| Crystal | Symmetry | System | observed | Theory | Remark | Result |
|---|---|---|---|---|---|---|
| CaIrO3-type Al2O3 | - | - | Al2O3 (R-3c): volume = 8.48 Å³/atom (diffraction) | rigid-ion Morse (force field) | - | volume 8.1 Å³/atom |
| Cs2AgBiBr6 | Fm-3m | +2% biaxial strain in the (111) plane | Cs2AgBiBr6 (Fm-3m): smallest direct gap = 2.5 eV (film, optical absorption) | HSE06@PBE | - | theoretical smallest direct gap 3.144 eV |
| tetragonal Cr7Pb | I4/mmm | lattice parameters set to Cr7Ga values | - | PBEsol | doubtful | density of states within about 0.2 eV of the Fermi level 0.757 states/eV per atom; spin polarisation near the Fermi level -7.60 %; shear modulus (Hill average) 109.7 GPa; Young's modulus (Hill average) 291.2 GPa; elastic constant C11 452.8 GPa; elastic constant C12 205.2 GPa |
| NbMoRuCo | F-43m | -2.4% uniaxial strain along [111] | - | r2SCAN | doubtful | energy relative to the unstrained cell 8.305 meV/atom; uniaxial stress, positive in tension -7.687 GPa |
| rhombohedral CoAl6 | R-3m | spins antiparallel between neighbouring (11-20) planes | - | r2SCAN | doubtful: it includes the strain energy of another functional's geometry | energy relative to the ferromagnetic start 89.82 meV per Co atom |
| monoclinic NaAuCl4 | P21/c | - | - | PBEsol | - | energy of formation -0.87 eV/atom |
| monoclinic C2H8MgN2O4Te2 | P21/c | under 8 GPa | - | PET-OMat-S+D3(BJ) (machine-learned potential) | - | volume 10.0 Å³/atom |
| rhombohedral Zn3Hg4STe6 | R3m | - | - | r2SCAN | - | theoretical band gap 0.00 eV |
| orthorhombic MgNiZn10 | Imm2 | - | - | r2SCAN | - | density of states within about 0.4 eV of the Fermi level 0.202 states/eV per atom |
| Mo2ZrSe5Te | P3m1 | - | - | HSE06 | - | density of states within about 0.2 eV of the Fermi level 0.161 states/eV per atom |
| trigonal WCl6 | P-31m | - | - | DD-r2SCANH | - | theoretical smallest direct gap 3.152 eV |
| orthorhombic Co2PtPd | Pmmm | lattice parameters set to Co2PtCu values | - | PBEsol | - | mean distance to the nearest neighbour 2.530 Å; mean distance from the Pd site to its 12 nearest neighbours 2.567 Å |
| trigonal ZrV2Se6 | P-31m | - | - | r2SCAN+D3(BJ) | - | volume 21.8 Å³/atom |
| CaCdNb4O12 | C2/m | -1.5% uniaxial strain along [010] | - | r2SCAN | - | volume 13.0 Å³/atom |
| orthorhombic Sc5AsSe4 | Immm | - | - | HSE03 | - | density of states within about 0.2 eV of the Fermi level 0.459 states/eV per atom |
| rhombohedral W2Co3Cu | R-3m | - | - | HSE06 | - | elastic constant C13 147.8 GPa; elastic constant C33 396.3 GPa; elastic constant C44 87.22 GPa; largest spin moment on one atom 2.182 μB; Poisson's ratio (Hill average) 0.307; longitudinal speed of sound in a polycrystal 5.363 km/s |